DFT-r2SCAN predicts that Sr3Ag2Zn2Sb4 (space group P-3m1) (+4.5% shear strain between [1-100] and [0001]) has a density of states within about 0.4 eV of the Fermi level of 0.070 states/eV per atom, an energy relative to the unstrained cell of 3.300 meV/atom and a shear stress of 0.785 GPa. DFT-HSE06 predicts that vacancy-ordered double perovskite Rb2SeBr6 (space group Fm-3m) has a lattice constant a of 10.74 Å, a density of 3.905 g/cm³, a mean distance to the nearest neighbour of 2.839 Å, a shortest distance from Rb to its first shell of neighbours of 3.801 Å and a longest distance from Rb to its first shell of neighbours of 3.801 Å. MACE-MPA-0 (machine-learned potential) predicts that Co2GePSr (space group Fmm2) (I4mm order) has a volume of 17.5 Å³/atom. SCAN+rVV10 gives beta-O a net moment of 1.00 μB/atom. MEAM (force field) predicts that B19 MoPt (-1% uniaxial strain along [100]) has a volume of 14.7 Å³/atom. r²SCAN+D3(BJ) predicts that C22H18N2O2S4 (space group P2_1/c) (at 2 GPa) has a longest distance from C to its first shell of neighbours of 1.499 Å and a change in volume of -11.36 %. vdW-DF3-opt2 gives AgAlS2 (space group Pna2_1) a calculated band gap of 2.00 eV. In the lab, AgAlS2 (I-42d) shows a band gap of 3.13 eV (single crystal, room-temperature gap). DFT-r2SCAN gives Gd6O12Ta (space group R-3) a density of states within about 0.4 eV of the Fermi level of 0.226 states/eV per atom, a spin polarisation near the Fermi level of 95.31 % and a largest spin moment on one atom of 6.725 μB. r²SCAN+D4 predicts that Al2TeS4 (space group C2/m) has an energy of formation of -0.89 eV/atom. MACE-MPA-0 (machine-learned potential) predicts that Se8Si3Sn (space group C2) has an energy of formation of -0.40 eV/atom. DFT-PBEsol predicts that CoNiRuSi6 (space group Imm2) (at 9 GPa) has a density of states within about 0.2 eV of the Fermi level of 0.314 states/eV per atom. revTPSS gives Mo3Ta4 (space group I4/mmm) (+2% uniaxial strain along [100]) a density of states within about 0.2 eV of the Fermi level of 0.801 states/eV per atom, an energy relative to the unstrained cell of 4.353 meV/atom and a uniaxial stress, positive in tension of 4.798 GPa. DFT-r2SCAN gives AgAl5IrY (space group C2/m) (+2% uniaxial strain along [010], other dimensions held) a mean distance to the nearest neighbour of 2.591 Å, a shortest distance from Ag to its first shell of neighbours of 2.556 Å and a longest distance from Ag to its first shell of neighbours of 2.780 Å. mBJ predicts that CaGaNO (space group Pca21) has a mean electron mass of 0.42 m_e. DFT-PBEsol predicts that Pb3Cd2S5 (space group I4/mmm) (+1.5% biaxial strain in the (100) plane, other dimensions held) has a mean electron mass of 0.25 m_e. MACE-MPA-0 (machine-learned potential) predicts that AgCo (space group P2_1/m) (remark: doubtful) has a shear modulus (Hill average) of 45.02 GPa, a Young's modulus (Hill average) of 119.8 GPa, a Poisson's ratio (Hill average) of 0.330, a longitudinal speed of sound in a polycrystal of 4.325 km/s, a transverse speed of sound in a polycrystal of 2.179 km/s and an elastic Debye temperature of 297.6 K. rVV10 predicts that C10H8N2S2 (space group P21/c) (at 2 GPa) has a hole mass (harmonic mean over directions) of 1.081 m_e. r²SCAN+D3(BJ) predicts that ScBr2I (space group C2/m) (+1.2% biaxial strain in the (001) plane) has a mean electron mass of 1.35 m_e. HSE06+D3(BJ) predicts that C12H12S4 (space group P21/c) (at 3 GPa) has a calculated smallest direct gap of 2.020 eV and a hole mass (harmonic mean over directions) of 0.653 m_e. rVV10 gives Hf2NbS8Sn (space group P2/m) (-2% uniaxial strain along [001]) a density of states within about 0.4 eV of the Fermi level of 0.283 states/eV per atom, an energy relative to the unstrained cell of 3.134 meV/atom and a uniaxial stress, positive in tension of -2.189 GPa. MACE-MPA-0 (machine-learned potential) predicts that Al2OY6 (space group Fm-3m) has a shear modulus (Hill average) of 34.88 GPa, a Young's modulus (Hill average) of 87.82 GPa, an elastic constant C11 of 97.99 GPa, an elastic constant C12 of 42.04 GPa, an elastic constant C44 of 40.43 GPa and a Poisson's ratio (Hill average) of 0.259. LAK predicts that InGa2BSb4 (space group P-4m2) (remark: doubtful: it includes the strain energy of another functional's geometry) has an energy of formation of 0.03 eV/atom. RS-DDH predicts that CsHI2 (space group I4/mcm) (-0.5% uniaxial strain along [100]) has a calculated band gap of 5.94 eV. G0W0+BSE predicts that H4Si (space group C2/c) has a binding energy of the lowest direct exciton of 1.594 eV, an energy of the lowest bright exciton of 8.256 eV and a refractive index at 589 nm with excitons of 1.623. rVV10 gives C16H10HgN4S4 (space group C2) (-2.4% biaxial strain in the (001) plane, other dimensions held) (remark: doubtful) a mean electron mass of 0.53 m_e. DFT-HSE06 predicts that Ge2N2O (space group Cmc21) (-0.75% uniaxial strain along [100]) has a lattice constant a of 9.281 Å, a lattice constant b of 5.797 Å, a lattice constant c of 5.131 Å, a density of 4.554 g/cm³, a mean distance to the nearest neighbour of 1.777 Å and a shortest distance from O to its first shell of neighbours of 1.749 Å. Experiment gives Ge2N2O (Cmc21) a = 9.312, b = 5.755, c = 5.105 Å (diffraction, on the paper's own axes). DFT-HSE06 gives As3NaZn4 (space group R-3m) (-0.8% uniaxial strain along [11-20]) a calculated smallest direct gap of 0.823 eV, an energy relative to the unstrained cell of 0.659 meV/atom and a uniaxial stress, positive in tension of -0.858 GPa. BEEF-vdW gives Co2NiCu (space group P21/m) (remark: doubtful: it includes the strain energy of another functional's geometry) an energy of formation of 0.11 eV/atom. optPBE-vdW predicts that Au5LaS4 (space group P-1) has a calculated band gap of 0.98 eV. DFT (LDA) gives C2Cr3 (space group Cmcm) (-1.2% uniaxial strain along [010]) a density of states within about 0.2 eV of the Fermi level of 0.737 states/eV per atom. DFT-HSE06 gives Cu3MnSe2Te2 (space group Cmm2) a volume of 23.8 Å³/atom. PET-MAD-S 1.6 (machine-learned potential) gives Cd5Mg3Se6Te2 (space group R3m) (remark: without LO-TO splitting) a top optical phonon of 314 cm-1.